DFT results

## HfO<sub>3</sub> (space group #166)
MACE-MPA-0 (machine-learned potential) results
average volume per atom: 17.4 Å³ per atom

## La8Sb2Te4SeS (space group C2/m)
BEEF-vdW results
average volume per atom: 33.1 Å³ per atom

## KScS<sub>2</sub> (space group #194)
LDA results
average volume per atom: 21.4 Å³ per atom
measured: KScS2 (R-3m): volume 22.76 Å³/atom (292 K, diffraction)

## LiNbO<sub>2</sub> (space group #194), -1.5% strain applied along the [1-100] axis
r2SCAN results
average volume per atom: 9.4 Å³ per atom
measured: unstrained LiNbO2 (P63/mmc): volume 9.66 Å³/atom (diffraction)

## AlGaN<sub>2</sub> (space group #156)
MACE-MPA-0+D3(BJ) (machine-learned potential) results
average volume per atom: 10.9 Å³ per atom

## Na<sub>3</sub>Mn<sub>2</sub>AsO<sub>6</sub> (space group #12)
SevenNet-0 (machine-learned potential) results
average volume per atom: 11.6 Å³ per atom

## Pb<sub>3</sub>GeS<sub>4</sub> (space group #31)
HSE06 results
average volume per atom: 26.3 Å³ per atom

## PbSrBiSbO<sub>6</sub> (space group #216)
PET-MAD-S 1.6 (machine-learned potential) results
average volume per atom: 15.2 Å³ per atom

## CoIn2Ni9 (space group P4/mmm)
MACE-MPA-0 (machine-learned potential) results
average volume per atom: 12.3 Å³ per atom

## alpha-nitrogen (N)
PET-MAD-S 1.6+D3(BJ) (machine-learned potential) results
average volume per atom: 21.6 Å³ per atom

## BaSrF<sub>2</sub> (space group #166)
MS-B86bl results
average volume per atom: 29.8 Å³ per atom

## Zn<sub>3</sub>Al<sub>2</sub>S<sub>5</sub>Se (space group #146)
PBEsol results
average volume per atom: 20.8 Å³ per atom

## Y3PdIn5 (space group P-62m), -0.75% uniaxial strain along [1-100]
r2SCAN+SOC results
average volume per atom: 23.9 Å³ per atom

## Pb<sub>3</sub>SnS<sub>4</sub> (space group #65)
SOGGA results
average volume per atom: 24.8 Å³ per atom

## VCrPt<sub>6</sub> (space group #123)
PBEsol results
average volume per atom: 14.4 Å³ per atom

## Ta<sub>2</sub>Cu<sub>2</sub>C (space group #166)
PBEsol results
average volume per atom: 13.3 Å³ per atom